According to MS-PBEl, Ta$_4$C$_3$Si (Pmm2, #25) has a heat of formation of 0.0 eV per atom. At the r2SCAN+rVV10 level, Zr$_2$Ti$_2$Ru (R$\bar{3}$m, #166) shows a heat of formation of -0.3 eV per atom. At the GGA-PBEsol level, ZrW3B4 (Pmm2) shows a minimum optical phonon frequency ω$_{min}$ at the Γ point (imaginary modes negative) of 118.4 cm-1, an electron-phonon coupling strength λ of 0.513 and an electronic mean free path at room temperature of 6.247 nm. According to HSE12s, Heusler MnCo$_2$Sn (remark: doubtful; without LO-TO splitting) has an ω$_{max}$(Γ) of 207 cm-1. At the GW (G0W0@r2SCAN) level, Ti2Pt2GeSi (R3m) shows a calculated bandgap energy of 1.4 eV. According to HISS, Hf$_2$CuPdAl$_2$ (C2/m, #12) has an average volume per atom of 16 Å³ per atom. According to r²SCAN, Ta$_2$W (I4/mmm, #139) has a minimum optical phonon frequency ω$_{min}$ at the Γ point (imaginary modes negative) of 145.7 cm-1. At the SCAN+rVV10 level, MgTl$_2$SiSe$_4$ (I$\bar{4}$2m, #121) shows an electron effective mass m* of 0.30 m₀. According to TM, Zr$_6$CN$_5$ (P4/mmm, #123) has an average volume per atom of 12 Å³ per atom. According to EAM (force field), Co2PdPt5 (I4/mmm) (+2.4% uniaxial strain along [001]) (remark: without LO-TO splitting) has an ω$_{max}$(Γ) of 231 cm-1. According to optPBE-vdW, SrFeRhP2 (I-4m2) has a mean density of states in a window of roughly ±0.4 eV centred on E$_F$ of 0.490 states/eV per atom. According to GGA-PBEsol, ordered AlAs$_{0.2}$Sb$_{0.8}$ (Imm2, #44) has a longitudinal sound velocity v$_l$ (polycrystalline) of 4.843 km/s, a speed of sound (shear waves, polycrystal) of 2.711 km/s and a Debye temperature from elastic constants of 296.0 K. At the r²SCAN level, KBaSeCl (P4/mmm, #123) shows an average volume per atom of 34 Å³ per atom. At the DD-r2SCANH level, Ba$_2$SnPbO$_6$ (C2/m, #12) (+2% strain along the [100] axis, no transverse cell relaxation) shows a calculated bandgap energy of 1.7 eV. According to GGA-PBEsol, LaCuIn (P6$_3$/mmc, #194) has a bulk modulus of 57 GPa. According to r²SCAN, MgGa$_2$S$_4$ (P$\bar{4}$2m, #111) has a heat of formation of -1.1 eV per atom. According to SevenNet-l3i5 (machine-learned potential), CeIrPt (Imma, #74) has a minimum optical phonon frequency ω$_{min}$ at the Γ point (imaginary modes negative) of 28.37 cm-1. In experiments on MnAlGe (P4/nmm), the volume is 15.15 Å³/atom (diffraction). At the r2SCAN+rVV10 level, Cu2Sb-type MnAlGe (P4/nmm, #129) shows an average volume per atom of 15 Å³ per atom. According to MACE-MPA-0 (machine-learned potential), La$_2$OCl (R$\bar{3}$m, #166) has an average volume per atom of 21 Å³ per atom. According to GGA-PBEsol, La3Au3SbP2H3 (R3) has a minimum optical phonon frequency ω$_{min}$ at the Γ point (imaginary modes negative) of 54.94 cm-1. According to GGA-PBEsol, V$_2$MoRu (P4/mmm, #123) has a bulk modulus of 264 GPa. At the WC level, Nb$_{10}$GaGe (C2/m, #12) shows a mean density of states in a window of roughly ±0.4 eV centred on E$_F$ of 0.886 states/eV per atom. According to r²SCAN, YScNb2O8 (P2) has an average volume per atom of 12 Å³ per atom. According to HSE, Ag$_2$HgSiS$_2$Se$_2$ (Fmm2, #42) has an electron effective mass m* of 0.16 m₀.